Simulation summary

We ran MACE-MPA-0 (machine-learned potential) on LiIn3P2Se2 (P-4m2) and found that its enthalpy of formation is -0.55 eV atom⁻¹.
We ran HSE06 on Cs2Na2OIBr (I4mm) and found that its enthalpy of formation is -1.46 eV atom⁻¹.
We ran optB86b-vdW on the Tl-Bi compound Tl4Bi (P-3m1) and found that its computed band-gap energy is 0.00 eV.
When sodium zinc antimonide (NaZnSb) (P63/mmc) is calculated with HSE06, the computed smallest direct gap is 1.548 eV and the hole effective mass mh* harmonically averaged over directions is 0.162 m0.
We ran r2SCAN on B-type Sc2O3 (C2/m) and found that its static dielectric constant κ is 23.2. Measurements on Sc2O3 (Ia-3) find a static permittivity of 14.
We ran r2SCAN on Hg3Zn3Se4Te2 (Cm) (pressure: 2 GPa) (remark: without LO-TO splitting) and found that its maximum zone-center phonon frequency (no LO-TO splitting) is 217 cm-1.
When ordered W1.5Mo1.5Rh (P-4m2) is calculated with SOGGA, the volume is 14.9 A^3/atom.
When InGa2N3 (Imm2) is calculated with HSE06, the computed smallest direct gap is 1.895 eV.
We ran SG4 on Y3Sb2Te (P-3m1) and found that its computed band-gap energy is 0.00 eV.
We ran HSE06 on the Ti-Cr-Ni-Al compound TiCrNiAl (F-43m) (uniaxial strain ε = -2.4% along [001]) and found that its computed band-gap energy is 0.20 eV.
We ran AM05 on zirconium niobium gallium nitride (Zr3NbGa2N2) (P3m1) and found that its D(E) averaged from about 0.2 eV below to about 0.2 eV above EF is 0.470 states/eV per atom.
When the V-Mo-Cr compound V2MoCr (F-43m) (+3% (001) biaxial strain, out-of-plane dimension fixed) is calculated with PET-OMat-S (machine-learned potential) (remark: without LO-TO splitting), the maximum zone-center phonon frequency (no LO-TO splitting) is 274 cm-1.